Simulation summary

Compound & Space group & System & measured & Method & Calculated E_g (direct) [eV] \\
\hline
trigonal NiRbO₆I & P312 & pressure: 6 GPa & - & TASK & 1.812 \\
monoclinic C₈H₄N₂ & P2₁/c & pressure: 4.5 GPa & - & non-SCC DFTB+LJ (tight binding) & 3.792 \\
monoclinic Bi₂Al₄GaInSb₄ & Cm & - & - & revM11 & 4.430 \\
orthorhombic ZnPb₂S₂Se & Cmc2₁ & biaxial ε_∥ = -0.5%, (001) plane & - & N12-SX & 2.300 \\
AlGa3O6 & R3 & +3% biaxial strain in the (0001) plane, other dimensions held & Al0.5Ga1.5O3 (alloy, monoclinic beta, C2/m): band gap 5.15 eV (film, XPS energy loss onset) & GLLB-SC & 4.971 \\
Li3SbS3 & R-3 & +2% biaxial strain in the (0001) plane, other dimensions held & - & LDA & 2.167 \\
zinc-blende CdSe & F-43m & - & band gap 1.7 eV (zincblende, 300 K) & GW (G0W0 from PBE) & 1.187 \\
rhombohedral SrBa₂P₂O₈ & R3̄m & - & - & GW (G0W0 from r2SCAN) & 8.071 \\